Calculated properties

rhombohedral KNbO3 (R3m) was studied in r2SCAN+rVV10, where its E_form equals -2.83 eV/atom. Experiment gives KNbO3 (orthorhombic perovskite, Amm2) a formation enthalpy of -1336 kJ/mol (powder, 298 K, oxide melt solution calorimetry with thermochemical cycle).
tetragonal Mg₃ScO₃N (P4/nmm, no. 129) was studied in hybrid DFT (HSE06), where its E_form equals -2.58 eV/atom.
Within hybrid DFT (HSE06), triclinic NaIO₃·H₂O (P1, no. 1) is found to have a calculated electronic band gap of 4.65 eV.
hexagonal Al₃BC₃ (P6₃/mmc, no. 194) was studied in r2SCAN+rVV10, where its atomic volume equals 11.3 Å³ per atom.